At the PBEsol level, tetragonal Mg₂Ti₂Pt₃ in I4/mmm shows a volume of 16 A^3/atom.

According to PBEsol, Na2B4N5H in Pnma has a volume of 11 A^3/atom.

According to r2SCAN, orthorhombic Fe₂PtB in Cmcm has a volume of 11 A^3/atom.

At the HSE06 level, cubic MgTiN₂ in Fd3̄m shows a volume of 10 A^3/atom.

At the r2SCAN level, Na2TiO3 in Cc shows a volume of 15 A^3/atom.

At the r2SCAN level, trigonal InNbBO₃N in P3 shows a volume of 17 A^3/atom.

According to LDA, monoclinic PaRhIr₂Au₂ in C2/m has a volume of 16 A^3/atom.

At the r2SCAN+rVV10 level, monoclinic Mn₃Pd₂ in P2/m shows a volume of 14 A^3/atom.

At the r2SCAN+D4 level, triclinic LiGeSeS in P1̄ shows a volume of 22 A^3/atom.

At the r2SCAN level, tetragonal BaPd₂Zn₉ in I4₁/amd shows a volume of 17 A^3/atom.

According to r2SCAN, Ba16O15(O2) in R-3m (no spin) has a volume of 21 A^3/atom.

At the r2SCAN+rVV10 level, trigonal Cd₃Sb₂I₆ in P3̄m1 shows a volume of 36 A^3/atom.

According to r2SCAN+rVV10, orthorhombic K₂MgBr₄ in Pbam has a volume of 31 A^3/atom.

At the r2SCAN level, tetragonal BeGeN₂ in I4̄2d shows a volume of 9 A^3/atom.

At the r2SCAN level, Na2Sn2W3O12 in I213 shows a volume of 18 A^3/atom.

At the r2SCAN+rVV10 level, orthorhombic AgVMoS₄ in Pmma shows a volume of 19 A^3/atom.

According to r2SCAN, cubic MgV₃Ru₄ in Im3̄m has a volume of 14 A^3/atom.

At the r2SCAN level, orthorhombic Mg₂Sc₂O₅ in Cmcm shows a volume of 10 A^3/atom.

According to r2SCAN, Fe2RhAu2 in I4/mmm has a volume of 15 A^3/atom.

According to HSE06, tetragonal IrVO₄ in I4₁md has a volume of 10 A^3/atom.

According to r2SCAN, Li2CaHf2N4 in R-3m has a volume of 11 A^3/atom.

At the r2SCAN+rVV10 level, tetragonal NbTe₄ in P4/ncc shows a volume of 30 A^3/atom. Measurements on NbTe4 (P4/mcc) find a volume of 28.88 Å³/atom (diffraction).

At the r2SCAN level, orthorhombic Nb₈W₅Ir₃ in Pmmm shows a volume of 17 A^3/atom.

According to r2SCAN+rVV10, TlGaCl6 in P-1 has a volume of 26 A^3/atom.